First-principles data

- FeGeO3 clinopyroxene in C2/c, (001) surface, 10.0 Å film: PBEsol+DMFT maximum long-time d-shell magnetic moment in the paramagnetic phase 3.870 Bohr magnetons, maximum short-time (τ = 0) d-shell moment 3.888 Bohr magnetons
- ytterbium nickel borocarbide(100) surface in I4/mmm, tetragonal, 6.9 Å slab: r²SCAN specific surface energy 2.25 J/m²
- SrCa<sub>5</sub>O<sub>6</sub>(010) surface in C2/m, monoclinic, 5.1 Å slab: r2SCAN+D3(BJ)-ATM EA 1.67 eV
- HfVGe(100) surface in P4/nmm, tetragonal, 11.0 Å slab: rev-vdW-DF2 electron work function 4.28 eV
- Cs2AgNbSe4 in Fddd, Sn substituting for Nb, 1 in 4: OFR2 (remark: doubtful: it includes the strain energy of another functional's geometry) substitution energy 2.88 eV
- Y<sub>4</sub>SiSb<sub>2</sub> in I-42d, tetragonal, As<sub>Sb</sub>, 1 in every 8 substituted: r²SCAN unit-cell edge length a 8.949 angstrom, c 9.207 angstrom, average distance from the dopant site to its 8 nearest neighbors 3.091 angstrom, per-atom volume change ΔV/V<sub>0</sub> -1.283 %
- SrTl2P2 in C2/m: LDA calculated band-gap energy 0.00 eV
- WRhPt(110) surface in I4mm, tetragonal, 5.8 Å slab: GGA-PBEsol specific surface energy 2.99 J/m²
- Nb2VSi2 in P4/mbm: r²SCAN unit-cell edge length a 6.506 angstrom, c 3.538 angstrom
- AuAgIn in P3m1, trigonal, Pb<sub>In</sub> (site 4 of 4), 1 in every 16 substituted: HSE mean density of states in a window of roughly ±0.4 eV centred on E<sub>F</sub> 0.245 states/eV per atom
- GeSi<sub>3</sub>C in R3m, rhombohedral, Al<sub>Si</sub> (site 3 of 6), 1 in every 18 substituted: r2SCAN+rVV10 substitution energy 1.21 eV
- 1T'-molybdenum ditelluride: r2SCAN+D3(BJ) unit-cell edge length a 6.327 angstrom, unit cell dimension b 3.498 angstrom, c 13.95 angstrom, D<sub>calc</sub> 7.561 g/cm3, average nearest-neighbor distance 2.732 angstrom, conventional-cell β 92.65 deg; vs experiment: a = 6.335, b = 3.471, c = 13.853 Å (monoclinic 1T', powder, 300 K, X-ray pair distribution function refinement, on the paper's own axes), density 7.67 g/cm³ (β, monoclinic)
- Zr3Nb2MoN6 in P3m1, Ti substituting for Nb (site 2 of 2), 1 in 8: HSE (remark: doubtful: it includes the strain energy of another functional's geometry) substitution energy -0.86 eV
- FrKCl<sub>2</sub>(11-20) surface in R-3m, rhombohedral, 9.3 Å slab: PET-MAD-S 1.6+D3(BJ) (machine-learned potential) specific surface energy 0.26 J/m²
- RuLaBa2O6 in Fm-3m: SOGGA (remark: not the ground state) largest atomic spin magnetic moment 1.944 Bohr magnetons; vs experiment: RuLaBa2O6 (P-1): ordered moment 1.96 μB (powder, for Ru, neutron diffraction)
- Mg2C3 in Pnnm, Li substituting for Mg, 1 in 16: DD-r2SCANH calculated E<sub>LUMO</sub> − E<sub>HOMO</sub> 0.000 eV
- Nb4NiAs in P4/mcc, (101) surface, 7.8 Å film: HSE electron work function 4.06 eV
- Li3LaAt6 in C2, neutral Li vacancy (site 2 of 3), 30-atom cell, from the pure elements: r²SCAN defect formation energy 3.20 eV
- RbNaZnS<sub>2</sub>(001) surface in C2/c, monoclinic, 10.6 Å slab: r2SCAN+SOC E<sub>vac</sub> − E<sub>VBM</sub> 4.61 eV
- WReS4 in Pmmn, sheet, 2 layers: r2SCAN+rVV10 cleavage energy E<sub>cl</sub> 0.42 J/m²
- Ta<sub>3</sub>Nb<sub>4</sub>N<sub>7</sub> in Amm2, orthorhombic, C<sub>N</sub> (site 1 of 7), 14.3% C-doped: HSE mean density of states in a window of roughly ±0.4 eV centred on E<sub>F</sub> 0.202 states/eV per atom
- PdAu<sub>2</sub>Sn<sub>4</sub>(010) surface in C2/m, monoclinic, 4.2 Å slab: HSE12s mean density of states in a window of roughly ±0.2 eV centred on E<sub>F</sub> 0.493 states/eV per atom
- Ruddlesden-Popper barium orthostannate, Ir<sub>Sn</sub>, 1 in every 5 substituted: r²SCAN (remark: doubtful: the run may have ended in a false, metastable or unconverged electronic or spin state) calculated largest gap near E<sub>F</sub> 1.768 eV, calculated E<sub>LUMO</sub> − E<sub>HOMO</sub> 0.000 eV
- CuHgSeBr in Pmma, orthorhombic: Hartree-Fock calculated largest gap near E<sub>F</sub> 8.450 eV, calculated E<sub>LUMO</sub> − E<sub>HOMO</sub> 8.450 eV